First-principles data

Experimentally, Nb2C (phase not stated) has a Debye temperature of 411 K. With PET-OMAD-S (machine-learned potential), we obtain for niobium carbide (Nb<sub>2</sub>C) (#164) a single-crystal elastic constant C44 of 36.75 GPa, a VRH Poisson's ratio of 0.353, an isotropic aggregate V<sub>P</sub> of 5.819 km s⁻¹, a shear sound speed (polycrystalline) of 2.773 km s⁻¹ and a Debye temperature from elastic constants of 386.9 K. Calculations on InGaSe2 (R3m) with optB88-vdW yield a single-crystal elastic constant C44 of 9.51 GPa. Calculations on Cd<sub>6</sub>SSe<sub>5</sub> (#156) with PET-MAD-S 1.6 (machine-learned potential) yield a single-crystal elastic constant C44 of 13.75 GPa, a VRH Poisson's ratio of 0.354, an isotropic aggregate V<sub>P</sub> of 3.647 km s⁻¹, a shear sound speed (polycrystalline) of 1.734 km s⁻¹ and a Debye temperature from elastic constants of 190.7 K. Calculations on V<sub>3</sub>CN<sub>2</sub> (#155) with MACE-MPA-0 (machine-learned potential) yield a single-crystal elastic constant C44 of 93.81 GPa. Calculations on In3Ga2AlP6 (P3m1) with PET-OMat-S (machine-learned potential) yield a single-crystal elastic constant C44 of 32.10 GPa. With MACE-MPA-0 (machine-learned potential), we obtain for the Fe-Ir-Co compound FeIr<sub>6</sub>Co (#123) (remark: not the ground state) a single-crystal elastic constant C44 of 232.3 GPa. With PET-OMAD-S (machine-learned potential), we obtain for barium calcium tungsten oxide (Ba<sub>2</sub>CaWO<sub>6</sub>) (#87) a single-crystal elastic constant C44 of 34.06 GPa and a VRH Poisson's ratio of 0.307. With PET-OMat-S (machine-learned potential), we obtain for CdZrO2Se (P4/mmm) a single-crystal elastic constant C44 of 17.03 GPa and a VRH Poisson's ratio of 0.291. Calculations on Mn5Ga3 (P63/mcm) with PET-OMat-S (machine-learned potential) yield a single-crystal elastic constant C44 of 38.72 GPa, a VRH Poisson's ratio of 0.271, an isotropic aggregate V<sub>P</sub> of 4.258 km s⁻¹, a shear sound speed (polycrystalline) of 2.386 km s⁻¹ and a Debye temperature from elastic constants of 328.0 K. With MACE-MPA-0+D3(BJ) (machine-learned potential), we obtain for scandium aluminum oxide (ScAl<sub>3</sub>O<sub>6</sub>) (#148) (using the GaAl<sub>3</sub>O<sub>6</sub> cell parameters) a single-crystal elastic constant C44 of 90.67 GPa. Calculations on GaAlNP (P3m1) with LDA (remark: doubtful) yield a single-crystal elastic constant C44 of 51.30 GPa, a VRH Poisson's ratio of 0.283, a Vickers hardness (empirical model) of 8.551 GPa, an isotropic aggregate V<sub>P</sub> of 6.953 km s⁻¹, a shear sound speed (polycrystalline) of 3.826 km s⁻¹ and a Debye temperature from elastic constants of 512.5 K. Calculations on the Y-In-Sn compound Y<sub>2</sub>InSn<sub>5</sub> (#139) with MACE-MPA-0 (machine-learned potential) yield a single-crystal elastic constant C44 of 26.22 GPa, a VRH Poisson's ratio of 0.344, an isotropic aggregate V<sub>P</sub> of 3.439 km s⁻¹, a shear sound speed (polycrystalline) of 1.677 km s⁻¹ and a Debye temperature from elastic constants of 189.1 K. Calculations on the Lu-Cu-Li compound LuCu<sub>2</sub>Li (#225) with PBEsol yield a single-crystal elastic constant C44 of 1.67 GPa, a VRH Poisson's ratio of 0.478, an isotropic aggregate V<sub>P</sub> of 3.044 km s⁻¹, a shear sound speed (polycrystalline) of 0.622 km s⁻¹ and a Debye temperature from elastic constants of 83.83 K. With MACE-MPA-0+D3(BJ) (machine-learned potential), we obtain for CuPt-ordered In<sub>2</sub>PAs a single-crystal elastic constant C44 of 20.05 GPa, a VRH Poisson's ratio of 0.337, a Vickers hardness (empirical model) of 3.580 GPa, an isotropic aggregate V<sub>P</sub> of 4.344 km s⁻¹, a shear sound speed (polycrystalline) of 2.153 km s⁻¹ and a Debye temperature from elastic constants of 239.1 K. With PBE, we obtain for Rb2MoO4 (Fd-3m) a single-crystal elastic constant C44 of 14.66 GPa, a VRH Poisson's ratio of 0.290, an isotropic aggregate V<sub>P</sub> of 4.004 km s⁻¹, a shear sound speed (polycrystalline) of 2.178 km s⁻¹ and a Debye temperature from elastic constants of 264.7 K. Calculations on lithium bismuth oxide (LiBiO<sub>2</sub>) (#166) with PBEsol yield a single-crystal elastic constant C44 of 21.28 GPa. Calculations on NaLiTa2O6 (R32) with MACE-MPA-0 (machine-learned potential) yield a single-crystal elastic constant C44 of 80.20 GPa, a VRH Poisson's ratio of 0.246, an isotropic aggregate V<sub>P</sub> of 6.049 km s⁻¹, a shear sound speed (polycrystalline) of 3.510 km s⁻¹ and a Debye temperature from elastic constants of 511.8 K. When Cu (Fm-3m) is measured, the C44 is 75.3 GPa, the Poisson's ratio is 0.33 (polycrystal, cast), the longitudinal speed of sound is 5.01 km/s (approximate), the transverse speed of sound is 2300 m/s (fcc) and the Debye temperature is 343 K (low-temperature value). With revPBE, we obtain for Cu (Fm-3m) a single-crystal elastic constant C44 of 73.50 GPa, a VRH Poisson's ratio of 0.334, an isotropic aggregate V<sub>P</sub> of 4.715 km s⁻¹, a shear sound speed (polycrystalline) of 2.356 km s⁻¹ and a Debye temperature from elastic constants of 340.8 K. Calculations on Cd<sub>2</sub>STe (#156) with PBEsol yield a single-crystal elastic constant C44 of 11.96 GPa, a VRH Poisson's ratio of 0.370, an isotropic aggregate V<sub>P</sub> of 3.507 km s⁻¹, a shear sound speed (polycrystalline) of 1.592 km s⁻¹ and a Debye temperature from elastic constants of 173.8 K. Calculations on AlTaCSi (#160) with PET-OMat-S (machine-learned potential) yield a single-crystal elastic constant C44 of 72.40 GPa, a VRH Poisson's ratio of 0.280, an isotropic aggregate V<sub>P</sub> of 5.941 km s⁻¹, a shear sound speed (polycrystalline) of 3.287 km s⁻¹ and a Debye temperature from elastic constants of 458.9 K. With SevenNet-l3i5 (machine-learned potential), we obtain for scandium gallium aluminum oxide (ScGa<sub>2</sub>AlO<sub>6</sub>) (#146) (using the ScIn<sub>2</sub>AlO<sub>6</sub> cell parameters) a single-crystal elastic constant C44 of 51.81 GPa, a VRH Poisson's ratio of 0.361, an isotropic aggregate V<sub>P</sub> of 6.044 km s⁻¹, a shear sound speed (polycrystalline) of 2.817 km s⁻¹ and a Debye temperature from elastic constants of 416.2 K. Calculations on GeSi<sub>11</sub> (#156) with MACE-MPA-0 (machine-learned potential) yield a single-crystal elastic constant C44 of 43.24 GPa, a VRH Poisson's ratio of 0.245, a Vickers hardness (empirical model) of 7.853 GPa, an isotropic aggregate V<sub>P</sub> of 7.788 km s⁻¹, a shear sound speed (polycrystalline) of 4.523 km s⁻¹ and a Debye temperature from elastic constants of 543.6 K. Calculations on indium aluminum phosphide (InAlP<sub>2</sub>) (#115) (using the GaAlP<sub>2</sub> cell parameters) with MACE-MPA-0+D3(BJ) (machine-learned potential) yield a single-crystal elastic constant C44 of 47.43 GPa. With EAM (force field), we obtain for the Fe-Co-Pt compound FeCo<sub>2</sub>Pt<sub>2</sub> (#139) (remark: doubtful: it relaxed to a cell whose proportions differ from the given one's by over 8%) a single-crystal elastic constant C44 of 103.9 GPa, a VRH Poisson's ratio of 0.376, an isotropic aggregate V<sub>P</sub> of 4.529 km s⁻¹, a shear sound speed (polycrystalline) of 2.019 km s⁻¹ and a Debye temperature from elastic constants of 294.2 K.